Simulation summary

crystal & space group & case & measured & method & remark & total magnetic moment per atom [μ_B/atom] \\
\hline
Cu2CoSnS4 & Fmm2 & +3% uniaxial strain along [001] & - & DFT (PBE) & - & 0.00 \\
Li3Co2NiO6 & C2/m & - & - & HSE06 hybrid DFT & - & 0.08 \\
Co2CuAl2 & I4/mmm & - & - & DFT (PBEsol) & - & 0.51 \\
MnNi2Cu & Cmmm & +1% uniaxial strain along [100] & - & DFT-LDA & - & 0.00 \\
Co & Fd-3m & - & Co (fcc): saturation moment per atom = 1.75 μB (extrapolated from high-temperature measurements on pure Co, magnetization) & DFT (PBE) & - & 1.76 \\
Ta2Cr3NbC6 & Pmmm & +0.75% uniaxial strain along [010] & - & DFT (PBEsol) & - & 0.52 \\
VCl2 & C2/m & - & - & rVV10 & - & 0.00 \\
α-CoSO4 & - & - & - & RPBE & - & 0.50 \\
CoAgCu2 & P4/mmm & at 2.5 GPa & - & DFT (PBEsol) & - & 0.41 \\
trirutile-type NiTa2O6 & - & spins ferromagnetic & - & LDA (VWN) & - & 0.22 \\
MnCoNi6 & P4/mmm & - & - & DFT (PBE) & - & 1.12 \\
NaVPO5 & C2/c & spins ferromagnetic & - & DFT (PBEsol) & - & 0.12 \\
CoPt & Pm-3m & - & CoPt (CuAu type, P4/mmm): saturation moment per atom = 1 μB (0 K, ordered state) & r2SCAN+rVV10 & - & 1.23 \\
Mn & Im-3m & - & - & DFT (PBE) & - & 0.80 \\
Pb2TiRuO6 & I4/m & +0.8% uniaxial strain along [001] & - & HSE06 hybrid DFT & - & 0.20 \\
Bi2RuFeO6 & C2/m & - & - & HSE03 & - & 0.60 \\
L12 Fe3Pt & Pm-3m & - & saturation moment per atom = 2.15 μB & LAK & - & 2.35 \\
Ru2Co & P6_3/mmc & - & - & DFT (PBE) & doubtful & 0.35 \\
Fe2PCl & P4mm & -2% uniaxial strain along [110] & - & DFT-LDA & - & 1.05 \\
Fe2IrNi & P2/m & - & - & DFT (PBE) & not the ground state & 1.35 \\
Co2Ni & Cm & +3% uniaxial strain along [001] & - & DFT (PBEsol) & - & 1.30 \\
MnCoPt3Ni3 & Pmm2 & - & - & DFT (PBE) & - & 1.10 \\
PdFe3 & Cmmm & - & - & DFT-LDA & - & 2.07 \\
VFeP2S6 & C2 & +2% biaxial strain in the (001) plane, other dimensions held & - & rVV10 & - & 0.10 \\
LiFeHf2O6 & Pmm2 & at 8 GPa & - & HSE06 hybrid DFT & - & 0.50 \\
Pb2FeTaO6 & Fm-3m & +3% uniaxial strain along [111] & - & r2SCAN meta-GGA & not the ground state & 0.50 \\
Fe2CoZn & P4/mmm & on the lattice of Fe2CoAl & - & revPBE & - & 1.65 \\
SrYCo14Ni3 & R3m & - & - & DFT (PBE) & - & 1.20 \\
RuRhCo2 & P4/mmm & - & - & DFT (PBE) & - & 0.62 \\
La2NiHfO6 & P4/mmm & - & - & DFT (PBE) & doubtful & 0.07 \\
TiCoCuAl & Pmmm & on the lattice of TiCoPtAl & - & LAK & - & 0.35 \\
Fe4AsPCl2 & P4mm & +3% biaxial strain in the (001) plane & - & DFT-LDA & - & 1.10 \\